First-principles data

## Ti2VAu [P4/mmm]
HSE06 results
computed band gap: 0.00 eV

## CrFe2Rh [I4/mmm]
GGA-PBEsol results
remark: doubtful
longitudinal speed of sound in a polycrystal: 5.469 km/s
transverse speed of sound in a polycrystal: 3.488 km/s
elastic Debye temperature: 501.2 K

## scheelite-type potassium pertechnetate [I41/a]
GGA-PBEsol results
elastic constant C33: 35.09 GPa
elastic constant C44: 13.49 GPa
Poisson's ratio (Hill average): 0.276
longitudinal speed of sound in a polycrystal: 3.389 km/s
transverse speed of sound in a polycrystal: 1.885 km/s
elastic Debye temperature: 244.1 K

## AcZn2VN4 [I-42m], uniaxially strained by -2% along [001]
GGA-PBEsol results
remark: without LO-TO splitting
highest zone-center phonon: 776 cm⁻¹

## ordered GaP0.8As0.2 [I-4m2]
GFN1-xTB (tight binding) results
shear modulus (Hill average): 37.44 GPa
Young's modulus (Hill average): 94.60 GPa
elastic constant C11: 123.0 GPa
elastic constant C12: 28.04 GPa
elastic constant C13: 49.00 GPa
elastic constant C33: 101.6 GPa

## CdP2 [Pna21]
GGA-PBEsol results
lowest optical phonon at the zone centre (negative if imaginary): 56.19 cm⁻¹
mean lattice thermal conductivity at 300 K: 9.318 W/(m K)
mean lattice thermal conductivity at 300 K with a single isotope of each element: 9.517 W/(m K)
experimental value: CdP2 (P43212): thermal conductivity = 15 W/(m K) (single crystal, 300 K)

## Na3Li3TePo2 [Imm2], uniaxially strained by +2.25% along [001]
WC results
computed band gap: 1.64 eV

## Mg4AgCu [I422]
r2SCAN+SOC results
volume: 19.1 Å³ per atom

## GaS (gallium(II) sulfide) [R-3m], +1.12% [1-100]/[0001] shear strain
r2SCAN+D3(BJ) results
mean distance to the nearest neighbour: 2.328 Å
shortest distance from S to its first shell of neighbours: 2.328 Å
longest distance from S to its first shell of neighbours: 2.329 Å

## MgHgTe2 [Pmn21], on the lattice of MgCdTe2
HISS results
computed band gap: 1.59 eV

## K3In2Br5 [I4/mmm]
GGA-PBEsol results
volume: 34.6 Å³ per atom

## In3Ga2Al2N7 [I-4m2]
r²SCAN results
remark: without LO-TO splitting
highest zone-center phonon: 747 cm⁻¹